DFT results

Formula & Space group & System & Method & Result & measured \\
\hline
In$_2$SrSe$_4$ & #97 & - & AFQMC & cohesive energy of the solid 3.615 eV atom⁻¹ & - \\
Al$_3$Nb$_2$ & #43 & - & PBEsol+DMFT & maximum dynamically screened moment of a d shell in the paramagnetic state 0.151 Bohr magnetons; largest equal-time local magnetic moment of any d shell 1.758 Bohr magnetons; quasiparticle mass enhancement 1.113 & - \\
nickel diselenide & #164 & ε$_{biax}$ = +1.2% in the (0001) plane & rVV10 & atomic volume 19 Å³ per atom & unstrained NiSe2 (Pa-3): volume = 17.65 Å³/atom (diffraction) \\
Sc$_4$PSb$_3$ & #65 & - & DFT-LDA & average DOS within approximately ±0.2 eV of the Fermi level 0.194 states/eV per atom & - \\